At the MACE-MPA-0 (machine-learned potential) level, MnAuSb [P4/nmm, no. 129] shows an atomic volume of 20.1 Å3/atom. When MnAuSb (F-43m) is measured, the volume is 21.58 Å³/atom (diffraction).
At the DFT-LDA level, CsBa2PBr2 [P-6m2] shows a bulk modulus of 28 GPa.
According to GGA-PBEsol, Hf4CN2 [Cmme, no. 67] ((001) in-plane biaxial strain of +1.6%) has a distance from carbon to the furthest atom in its first coordination sphere of 2.310 Å and an εzz (z normal to the (001) plane) of -1.320 %.
According to GGA-PBE, Sn8CuAu [C222, no. 21] ((100) in-plane biaxial strain of -3.6%) has a distance from copper to the furthest atom in its first coordination sphere of 2.846 Å and an εzz (z normal to the (100) plane) of 2.975 %.
According to GGA-PBEsol, Mg2YbSb2 [P-3m1, no. 164] (+1.5% (0001) biaxial strain, out-of-plane dimension fixed) (remark: 4f levels left out) has an energy difference ΔE with respect to the unstrained lattice of 4.336 meV per atom and a mean in-plane stress σ∥ (positive = tensile) of 1.640 GPa.
At the GGA-PBEsol level, Zr3HfO8 [P-42m, no. 111] ((110) in-plane biaxial strain of -1%) shows an energy difference ΔE with respect to the unstrained lattice of 2.320 meV per atom and a mean in-plane stress σ∥ (positive = tensile) of -3.113 GPa.
At the AM05 level, SrH2 [Fm-3m, no. 225] shows a theoretical energy gap of 0.65 eV.
At the PET-OMat-S (machine-learned potential) level, B2NP [P3m1, no. 156] (ε_[0001] = +1%, uniaxial) (remark: without LO-TO splitting) shows a highest optical phonon frequency at Γ of 920 cm^-1.